Calculated properties

SevenNet-l3i5 (machine-learned potential) gives MnAu4Mg3 (I4/mmm, No. 139) a formation energy of -0.46 eV per atom. AM05 gives MgCo6As4 (P-6m2) (remark: doubtful: it includes the strain energy of another functional's geometry) a formation energy of -0.29 eV per atom. MS-B86bl gives Ca2TaPt4Si3 (P-4m2, No. 115) a formation energy of -0.83 eV per atom. HSE06 hybrid DFT predicts that Au7Ag2 (P-31m, No. 162) has a formation energy of -0.03 eV per atom. DFT (PBEsol) gives In5Ga3P8 (C2/m) a formation energy of -0.03 eV per atom. MACE-MPA-0 (machine-learned potential) gives Zr2Ni3Si4 (P-3m1, No. 164) a formation energy of -0.40 eV per atom. PET-OMAD-S+D3(BJ) (machine-learned potential) predicts that Ca4Cd2As2BiSb (Cm) has a formation energy of -0.87 eV per atom. HSE06 hybrid DFT gives Mg2CdS2Te (P3m1, No. 156) (remark: doubtful: it includes the strain energy of another functional's geometry) a formation energy of -1.02 eV per atom. r2SCAN meta-GGA predicts that Pb2Cd6Se7S (Cm) has a formation energy of -0.64 eV per atom. HSE06 hybrid DFT gives Tl2YBiS4 (P-1) (remark: doubtful: it includes the strain energy of another functional's geometry) a formation energy of -0.83 eV per atom. MACE-MPA-0 (machine-learned potential) predicts that Fe3Rh2 (P4/mmm) has a formation energy of -0.05 eV per atom. r2SCAN meta-GGA gives Ba2Cd2AsSbF2 (P4mm, No. 99) a formation energy of -2.04 eV per atom. DFT (PBEsol) predicts that NiGa4 (P3_121, No. 152) has a formation energy of -0.19 eV per atom. SCAN+rVV10 predicts that arsenic monosulfide (C2/c, No. 15) has a formation energy of -0.21 eV per atom. Experimentally, it has a formation enthalpy of -33.6 kJ/mol (at 298 K, by fluorine bomb calorimetry). DFT-LDA gives ScAgSi (P-62m, No. 189) (remark: doubtful: it includes the strain energy of another functional's geometry) a formation energy of -0.63 eV per atom. PBEsol+D3(BJ) gives Hg7S2Se2Te3 (R3m) (remark: doubtful: it includes the strain energy of another functional's geometry) a formation energy of -0.10 eV per atom. rMS-RPBEl predicts that Pd4Cu3Ga (Cmmm, No. 65) (Cmmm order with 42% unlike pairs) (remark: doubtful: it includes the strain energy of another functional's geometry) has a formation energy of -0.35 eV per atom. r2SCAN+rVV10 predicts that SnWSSe3 (Pm, No. 6) has a formation energy of -0.39 eV per atom. RPA@r2SCAN predicts that Ti3Ni (Pm-3n, No. 223) (remark: doubtful: it includes the strain energy of another functional's geometry) has a formation energy of -0.14 eV per atom. DFT (PBEsol) gives MgZr3C (Pm-3m) a formation energy of -0.38 eV per atom. DFT (PBEsol) predicts that Sn3Hg3Se5Te (P3m1, No. 156) has a formation energy of -0.28 eV per atom. vdW-DF2 predicts that AgCuAu3Sn3 (P3m1, No. 156) (remark: doubtful: it includes the strain energy of another functional's geometry) has a formation energy of 0.19 eV per atom. HSE06 hybrid DFT gives SrMg4Ge3 (P4/mmm) a formation energy of -0.43 eV per atom. r2SCAN meta-GGA predicts that HfFeCoSi (P4_222, No. 93) (remark: doubtful: it includes the strain energy of another functional's geometry) has a formation energy of -0.27 eV per atom.